{"compound": "tetragonal HfMn2Sb2", "space_group": "I4/mmm, tetragonal", "method": "DFT (r2SCAN)", "total magnetic moment per atom [μ_B/atom]": 1.42}
{"compound": "hexagonal GePdPt", "space_group": "P63mc, hexagonal", "system": "+2.4% biaxial strain parallel to (0001), zero out-of-plane strain", "method": "DFT (PBEsol)", "density of states N(E) averaged over approximately E_F ± 0.2 eV [states/eV per atom]": 0.374, "ΔE vs. the undeformed cell [meV/atom]": 22.80, "average of the two in-plane principal stresses (tension taken as positive) [GPa]": 9.390}
{"compound": "orthorhombic AgNi7", "space_group": "Fmm2, orthorhombic", "method": "DFT (r2SCAN)", "remark": "doubtful: it includes the strain energy of another functional's geometry", "heat of formation [eV/atom]": 0.19}
{"compound": "CaMoN2", "space_group": "Pmmn", "method": "HLE17", "density of states N(E) averaged over approximately E_F ± 0.2 eV [states/eV per atom]": 0.348}
{"compound": "orthorhombic FO2Pd", "space_group": "C2221, orthorhombic", "system": "(010) biaxial strain, ε = -3%", "method": "PET-OMAD-S (machine-learned potential)", "mean atomic volume [Å³/atom]": 10.9}
{"compound": "Zn7Al", "space_group": "Fm-3m", "method": "DFT-LDA", "density of states N(E) averaged over approximately E_F ± 0.2 eV [states/eV per atom]": 0.279}
{"compound": "orthorhombic Ag3AuPd4Pt", "space_group": "Imm2, orthorhombic", "system": "+3.38% [001]/[100] shear strain", "method": "EAM (force field)", "ΔE vs. the undeformed cell [meV/atom]": 3.501, "shear stress [GPa]": 2.131}
{"compound": "orthorhombic AuNb3Ta2", "space_group": "Cmmm, orthorhombic", "method": "hybrid DFT (HSE06)", "density of states N(E) averaged over approximately E_F ± 0.2 eV [states/eV per atom]": 0.758, "G_H [GPa]": 56.83, "VRH Young's modulus [GPa]": 155.3, "Poisson's ratio (Hill)": 0.366, "longitudinal wave velocity of the polycrystalline aggregate [km s⁻¹]": 4.534, "transverse elastic wave velocity in the polycrystal [km s⁻¹]": 2.083}
{"compound": "BTe3O3F15", "space_group": "P63/m", "system": "+1.5% biaxial strain in the (0001) plane", "method": "TPSSh", "computed electronic band gap [eV]": 5.78}
{"compound": "triclinic C6H4F8N2O6", "space_group": "P-1, triclinic", "method": "rVV10", "mean atomic volume [Å³/atom]": 10.5, "observed": "volume 11.69 Å³/atom (293 K, diffraction)"}
{"compound": "monoclinic Al6Zr", "space_group": "C2/m, monoclinic", "method": "PET-OMAD-S (machine-learned potential)", "remark": "doubtful: the cell is unstable against strain in DFT", "G_H [GPa]": 13.94, "VRH Young's modulus [GPa]": 39.21, "Poisson's ratio (Hill)": 0.406, "longitudinal wave velocity of the polycrystalline aggregate [km s⁻¹]": 5.042, "transverse elastic wave velocity in the polycrystal [km s⁻¹]": 2.004, "Θ_D (elastic) [K]": 261.4}
{"compound": "tetragonal As2Ba3Cr2O5Sc2", "space_group": "I4/mmm, tetragonal", "method": "DFT (PBEsol)", "total magnetic moment per atom [μ_B/atom]": 0.00}
{"compound": "TaRe2Se4Te2", "space_group": "P3m1", "method": "rev-vdW-DF2", "mean atomic volume [Å³/atom]": 23.5}
{"compound": "tetragonal Ir8Re", "space_group": "I4/mmm, tetragonal", "method": "PET-OMat-S (machine-learned potential)", "incompressibility [GPa]": 333}
{"compound": "tetragonal PbS4Sr3", "space_group": "P4/mmm, tetragonal", "system": "cell parameters taken from Sr3CaS4", "method": "DFT (r2SCAN)", "incompressibility [GPa]": 61}
{"compound": "tetragonal In2N5Sc2Y", "space_group": "I4/mmm, tetragonal", "method": "DFT (r2SCAN)", "hole effective mass (harmonic mean over directions) [m_0]": 0.369}
{"compound": "cubic BCuN4Si4", "space_group": "P-43m, cubic", "method": "DFT (PBEsol)", "heat of formation [eV/atom]": 1.19}
{"compound": "tetragonal Hf4LiRu5", "space_group": "P4/mmm, tetragonal", "method": "vdW-DF3-opt1", "remark": "doubtful: the average over energy may be far from the value at the Fermi level itself, and can even change the other way", "density of states N(E) averaged over approximately E_F ± 0.2 eV [states/eV per atom]": 0.633}
{"compound": "cubic monocalcium silicate perovskite", "system": "(001) biaxial strain, ε = -1.5%", "method": "HSE06+BSE", "refractive index at λ = 589 nm from the Bethe–Salpeter equation": 1.943, "observed": "unstrained CaSiO3 (wollastonite, P-1): refractive index 1.632 (at 589 nm, single listed value)"}
{"compound": "orthorhombic Cl2CrF", "space_group": "Immm, orthorhombic", "method": "HSE12", "computed electronic band gap [eV]": 4.01}
{"compound": "triclinic Al2As5BGa2", "space_group": "P1, triclinic", "system": "P1 site ordering, fraction of unlike pairs = 53%", "method": "DFT (r2SCAN)", "ΔE relative to the Cm ordered structure (58% unlike pairs) [meV/atom]": 0.168}
{"compound": "tetragonal CaCu4Mg2Sr", "space_group": "P4/mmm, tetragonal", "system": "-1% strain applied along the [100] axis", "method": "PET-OMAD-S (machine-learned potential)", "mean atomic volume [Å³/atom]": 19.1}
{"compound": "monoclinic Al2N2OSZn2", "space_group": "Pm, monoclinic", "method": "DFT (PBEsol)", "remark": "doubtful", "mean electronic dielectric constant ε_∞": 5.484, "directionally averaged long-wavelength refractive index": 2.342}
{"compound": "Mg3Pt2Sn2", "space_group": "R-3m", "method": "hybrid DFT (HSE06)", "mean atomic volume [Å³/atom]": 19.1}
{"compound": "monoclinic C14H24CoN2O15As4", "space_group": "C2/c, monoclinic", "system": "cell parameters taken from C14H24CoN2O15P4", "method": "TASK", "highest spin moment of any atom [Bohr magnetons]": 2.739}
{"compound": "trigonal AlBiHRb", "space_group": "P3m1, trigonal", "method": "hybrid DFT (HSE06)", "remark": "doubtful", "hole effective mass (harmonic mean over directions) [m_0]": 0.143}
{"compound": "tetragonal Hf5In2Sn", "space_group": "I4/mmm, tetragonal", "method": "MS2", "remark": "doubtful: it includes the strain energy of another functional's geometry", "heat of formation [eV/atom]": -0.31}
{"compound": "monoclinic auric chloride", "space_group": "P21/c, monoclinic", "system": "+2.25% biaxial strain parallel to (001), zero out-of-plane strain", "method": "GW (G₀W₀@r2SCAN)", "computed electronic band gap [eV]": 3.29}
{"compound": "rhombohedral Ag2Cl6KP", "space_group": "R3, rhombohedral", "method": "vdW-DF2", "conduction-band effective mass [m_0]": 0.85}
{"compound": "tetragonal AlMo4Ti5", "space_group": "P4/mmm, tetragonal", "method": "PET-OMAD-S (machine-learned potential)", "remark": "without LO-TO splitting", "highest Γ-point phonon frequency [1/cm]": 306}
{"compound": "hexagonal Ga2RuSc3Zn3", "space_group": "P-62m, hexagonal", "method": "hybrid DFT (HSE06)", "heat of formation [eV/atom]": -0.46}
{"compound": "triclinic C4H20B4I2N2O6", "space_group": "P-1, triclinic", "system": "under an applied pressure of 3 GPa", "method": "DFT-LDA", "remark": "doubtful", "conduction-band effective mass [m_0]": 8.79}